DFT results

TiV3O8 (Immm, #71)
functional: GGA-PBE
volume: 10.1 Å³/atom

Ba2LaNbO6 (C2/m, #12), -2.4% (001) biaxial strain
functional: GGA-PBE
volume: 16.2 Å³/atom
measured: unstrained Ba2LaNbO6 (C2/m): volume = 15.61 Å³/atom (300 K, diffraction)

WMoTe4 (P-6m2)
functional: rev-vdW-DF2
theoretical smallest direct gap: 0.896 eV

Ta3CN2 (Amm2, #38), -2.4% (001) biaxial strain
functional: PET-OMat-S (machine-learned potential)
volume: 11.4 Å³/atom

TaTiAl6 (P-6m2, #187)
functional: RPBE
density of states within about 0.2 eV of the Fermi level: 0.599 states/eV per atom

CaB6 (Pm-3m, #221), +2.4% (110) biaxial strain
functional: GGA-PBE
density: 2.369 g/cm³
mean distance to the nearest neighbour: 1.884 Å
shortest distance from B to its first shell of neighbours: 1.682 Å
longest distance from B to its first shell of neighbours: 1.769 Å
strain normal to the (110) plane: -1.692 %
measured: unstrained CaB6 (Pm-3m): density = 2.45 g/cm³

GeSiC2 (R3m), +1% biaxial strain in the (11-20) plane, other dimensions held
functional: PBE0@PBE
theoretical smallest direct gap: 4.248 eV

HgCr2Al2O7 (C2/c, #15)
functional: PBE+U
volume: 13.9 Å³/atom